Computed values

According to r²SCANh, a neutral vacancy on the S sublattice (next to 1 Hf and 2 V) in monoclinic Hf2 S8 Sn1 V1 in P2/m (supercell size: 36 atoms) has a theoretical largest eigenvalue gap in the neighborhood of the Fermi level of 1.080 eV, a theoretical gap between the highest occupied and lowest unoccupied levels of 1.080 eV, a total spin magnetic moment of the cell of 5 Bohr magnetons and a maximum site-projected spin moment of 2.072 Bohr magnetons.
At the HSE06 level, a neutral Fe vacancy in MgFePO5 in P1 (32-atom cell) shows a theoretical largest eigenvalue gap in the neighborhood of the Fermi level of 1.930 eV, a theoretical gap between the highest occupied and lowest unoccupied levels of 1.930 eV, a total spin magnetic moment of the cell of 4 Bohr magnetons and a maximum site-projected spin moment of 3.435 Bohr magnetons.
According to rMGGAC, hexagonal Al1 C1 O1 Y1 in P6₃mc has a theoretical largest eigenvalue gap in the neighborhood of the Fermi level of 1.916 eV and a theoretical gap between the highest occupied and lowest unoccupied levels of 1.916 eV.
At the r²SCAN+D3(BJ) level, orthorhombic ordered Mg₀.₅Cd₀.₅O in Pmmn shows a theoretical largest eigenvalue gap in the neighborhood of the Fermi level of 1.692 eV and a theoretical gap between the highest occupied and lowest unoccupied levels of 1.692 eV.
At the HSE06 level, triclinic As1 Ge2 N7 Y4 Zn2 in P1 (mid pair) (remark: doubtful: the cells may differ in a second way, such as a distortion that only some of them made, so their differences needn't come from the stated change) shows a theoretical largest eigenvalue gap in the neighborhood of the Fermi level of 1.954 eV and a theoretical gap between the highest occupied and lowest unoccupied levels of 1.954 eV.
According to r²SCAN+rVV10, Na substituting for Li in RbLiCdS2 in I-4m2 (1 in 5) has a theoretical largest eigenvalue gap in the neighborhood of the Fermi level of 2.401 eV and a theoretical gap between the highest occupied and lowest unoccupied levels of 2.401 eV.
According to GFN1-xTB (tight binding), tetragonal silver tetrabromomercurate (Ag₂HgBr₄) in I4̄2m has a theoretical largest eigenvalue gap in the neighborhood of the Fermi level of 3.110 eV and a theoretical gap between the highest occupied and lowest unoccupied levels of 3.110 eV.
According to DD-r²SCANH, a Mn-on-Cd substitution (site 3 of 3) in rhombohedral ordered Mg₀.₄Cd₀.₆S₀.₈Se₀.₂ in R3m (16.7% Mn-doped) has a theoretical largest eigenvalue gap in the neighborhood of the Fermi level of 2.923 eV, a theoretical gap between the highest occupied and lowest unoccupied levels of 2.923 eV, a total spin magnetic moment of the cell of 5 Bohr magnetons and a maximum site-projected spin moment of 4.546 Bohr magnetons.
According to LDA, monoclinic ordered In₂S₁.₅Se₁.₅ in Pm has a theoretical largest eigenvalue gap in the neighborhood of the Fermi level of 0.274 eV and a theoretical gap between the highest occupied and lowest unoccupied levels of 0.274 eV.
According to HSE06, hexagonal WO3 in P6/mmm has a theoretical largest eigenvalue gap in the neighborhood of the Fermi level of 1.696 eV and a theoretical gap between the highest occupied and lowest unoccupied levels of 1.696 eV. As measured, WO3 (P6/mmm) has a band gap of 2.81 eV (nanostructure, UV-vis diffuse reflectance).
According to DSH, melilite-type K₂CoV₂O₇ has a theoretical largest eigenvalue gap in the neighborhood of the Fermi level of 5.504 eV, a theoretical gap between the highest occupied and lowest unoccupied levels of 5.504 eV and a maximum site-projected spin moment of 2.707 Bohr magnetons.
According to PBEsol, a Ge-on-Mg substitution in cubic magnesium orthosilicate (Mg₂SiO₄) in Fd3̄m (site fraction 1/8) has a theoretical largest eigenvalue gap in the neighborhood of the Fermi level of 1.958 eV and a theoretical gap between the highest occupied and lowest unoccupied levels of 1.958 eV. When undoped Mg2SiO4 (forsterite, Pnma) is measured, the band gap is 8.7 eV (300 K, normal-incidence specular reflectance).
At the HISS level, an Y-on-La substitution in orthorhombic La2 O5 Zr1 in Cmcm (site fraction 1/8) shows a theoretical largest eigenvalue gap in the neighborhood of the Fermi level of 5.862 eV and a theoretical gap between the highest occupied and lowest unoccupied levels of 5.862 eV.
According to LDA, a neutral In-on-Se antisite (site 1 of 3) in In4Se3S in R3m (32-atom cell) has a theoretical largest eigenvalue gap in the neighborhood of the Fermi level of 0.235 eV and a theoretical gap between the highest occupied and lowest unoccupied levels of 0.000 eV.
According to HSE06, monoclinic Mg1 Pb2 Sn1 Te4 in P2/m has a theoretical largest eigenvalue gap in the neighborhood of the Fermi level of 0.403 eV and a theoretical gap between the highest occupied and lowest unoccupied levels of 0.403 eV.
At the HSE06 level, monoclinic Pb2 Sr1 Te3 in C2/m shows a theoretical largest eigenvalue gap in the neighborhood of the Fermi level of 1.752 eV and a theoretical gap between the highest occupied and lowest unoccupied levels of 1.752 eV.
At the HSE06+SOC level, a neutral Au-on-Na antisite in NaAu3ZrTe4 in P-43m (36-atom cell) shows a theoretical largest eigenvalue gap in the neighborhood of the Fermi level of 1.286 eV and a theoretical gap between the highest occupied and lowest unoccupied levels of 1.286 eV.
At the r2SCAN level, monoclinic Be1 Se1 Te3 Zn3 in Cm shows a theoretical largest eigenvalue gap in the neighborhood of the Fermi level of 1.556 eV and a theoretical gap between the highest occupied and lowest unoccupied levels of 1.556 eV.
According to HSE06, a Br-on-O substitution in tetragonal Ba1 O4 Sc2 in I4₁/amd (site fraction 1/16) has a theoretical largest eigenvalue gap in the neighborhood of the Fermi level of 3.308 eV, a theoretical gap between the highest occupied and lowest unoccupied levels of 1.054 eV, a total spin magnetic moment of the cell of 1 Bohr magnetons and a maximum site-projected spin moment of 0.183 Bohr magnetons.
According to MS2, rhombohedral Ge1 Mg1 O6 Sc2 in R3 has a theoretical largest eigenvalue gap in the neighborhood of the Fermi level of 4.806 eV and a theoretical gap between the highest occupied and lowest unoccupied levels of 4.806 eV.
At the HISS level, a neutral Na-on-Cu antisite in hexagonal Cu1 Na1 S1 in P6₃/mmc (supercell size: 24 atoms) shows a theoretical largest eigenvalue gap in the neighborhood of the Fermi level of 2.167 eV and a theoretical gap between the highest occupied and lowest unoccupied levels of 2.167 eV.
At the PBEsol level, a neutral Lu vacancy (site 2 of 2) in YLu2ScO6 in R3 (30-atom cell) shows a theoretical largest eigenvalue gap in the neighborhood of the Fermi level of 4.110 eV and a theoretical gap between the highest occupied and lowest unoccupied levels of 0.000 eV.
At the HISS level, a Mn-on-Fe substitution in monoclinic Ag1 Fe1 O8 S2 in C2/m (site fraction 1/4) (remark: not the ground state) shows a theoretical largest eigenvalue gap in the neighborhood of the Fermi level of 2.697 eV, a theoretical gap between the highest occupied and lowest unoccupied levels of 2.697 eV, a total spin magnetic moment of the cell of 19 Bohr magnetons and a maximum site-projected spin moment of 4.289 Bohr magnetons.
According to vdW-DF-cx, Zn substituting for Ga in InGaWO6 in P-421m (1 in 4) has a theoretical largest eigenvalue gap in the neighborhood of the Fermi level of 1.465 eV and a theoretical gap between the highest occupied and lowest unoccupied levels of 0.000 eV.
According to PBEsol+D3, a neutral Se vacancy (site 5 of 5) in Cd5HgSe5Te in Cm (36-atom cell) has a theoretical largest eigenvalue gap in the neighborhood of the Fermi level of 0.689 eV and a theoretical gap between the highest occupied and lowest unoccupied levels of 0.689 eV.
At the HISS level, a neutral Hf-on-Mg antisite in cubic Hf1 Mg4 O8 Sn1 in F4̄3m (supercell size: 28 atoms) shows a theoretical largest eigenvalue gap in the neighborhood of the Fermi level of 3.498 eV and a theoretical gap between the highest occupied and lowest unoccupied levels of 1.551 eV.
According to HSE06+D3(BJ), a neutral vacancy on the Te sublattice in orthorhombic ordered GaTe₀.₂₅Se₀.₇₅ in Pmn2₁ (supercell size: 32 atoms) has a theoretical largest eigenvalue gap in the neighborhood of the Fermi level of 0.731 eV and a theoretical gap between the highest occupied and lowest unoccupied levels of 0.731 eV.
At the WC level, a neutral Tl vacancy (4-fold site) in Tl2CO3 in C2/m (36-atom cell) shows a theoretical largest eigenvalue gap in the neighborhood of the Fermi level of 2.839 eV and a theoretical gap between the highest occupied and lowest unoccupied levels of 0.050 eV.
According to r2SCAN, a Mn-on-Cr substitution (6-fold site) in triclinic Ag1 Cr3 O8 in P1̄ (site fraction 1/9) has a theoretical largest eigenvalue gap in the neighborhood of the Fermi level of 0.451 eV and a theoretical gap between the highest occupied and lowest unoccupied levels of 0.451 eV.
According to HSE06, a neutral Ge vacancy in Mg2GeSiO6 in P21/c (40-atom cell) has a theoretical largest eigenvalue gap in the neighborhood of the Fermi level of 4.038 eV, a theoretical gap between the highest occupied and lowest unoccupied levels of 1.195 eV, a total spin magnetic moment of the cell of 4 Bohr magnetons and a maximum site-projected spin moment of 0.612 Bohr magnetons.
According to LDA, a Cl-on-S substitution (next to 3 Cd and 1 Mg) in monoclinic ordered Mg₀.₅Cd₀.₅S₀.₅Se₀.₅ in Pm (site fraction 1/8) has a theoretical largest eigenvalue gap in the neighborhood of the Fermi level of 1.152 eV and a theoretical gap between the highest occupied and lowest unoccupied levels of 0.000 eV.
According to PBEsol, a neutral vacancy on the In sublattice (next to 1 As and 3 P) in triclinic Al5 As4 In2 P3 in P1 (supercell size: 42 atoms) (remark: doubtful) has a theoretical largest eigenvalue gap in the neighborhood of the Fermi level of 0.544 eV.